Calculated properties

| crystal | symmetry | case | theory | remark | result | experiment |
|---|---|---|---|---|---|---|
| NbNaOH3 | #2 | - | SevenNet-l3i5 (machine-learned potential) | doubtful: it relaxed to a cell whose proportions differ from the given one's by over 8% | ΔH_f -0.59 eV atom⁻¹ | - |
| Mo2Nb3CN4 | #38 | +0.75% biaxial strain parallel to (001) | PBE | - | atomic volume 10.8 Å^3/atom | - |
| MoHfO5 | #31 | at 2 GPa | HSE06@PBE | - | calculated smallest direct gap 2.412 eV | - |
| ordered Cd0.5Hg0.5Se | #160 | -1% biaxial strain parallel to (0001) | Stillinger-Weber (force field) | - | atomic volume 27.6 Å^3/atom | - |
| PtSnS2Se2 | #10 | - | PBE+D3(BJ) | - | mean Sn-site bond distance (CN = 6) 2.626 angstrom | - |
| 2H-AlCuO2 | - | - | PBEsol | - | atomic volume 10.0 Å^3/atom | volume 9.99 Å³/atom (diffraction) |
| Cd2STe | P3m1 | +4.5% biaxial strain in the (0001) plane | PBEsol | - | perpendicular strain ε_⊥ along the (0001) normal -3.757 % | - |
| In6SbAs5 | #156 | uniaxially strained by -1% along [0001] | GFN1-xTB (tight binding) | - | atomic volume 29.1 Å^3/atom | - |
| AlIn3Sc3N7 | #8 | +1% biaxial strain parallel to (001) | MACE-MPA-0 (machine-learned potential) | - | atomic volume 11.9 Å^3/atom | - |
| dolomite CaMgC2O6 | R-3 | - | mBJ | - | calculated smallest direct gap 7.493 eV | - |
| Ge5Si | #156 | +1.5% biaxial strain parallel to (11-20) | Tersoff (force field) | - | total energy per atom referenced to zero strain 5.473 meV/atom; mean biaxial stress (tension positive) 2.569 GPa | - |
| HgCo4Mn2Ge | #166 | - | PBE | - | a 4.127 angstrom; lattice constant c 20.51 angstrom; ρ 10.19 g cm⁻³; average nearest-neighbor distance 2.440 angstrom | - |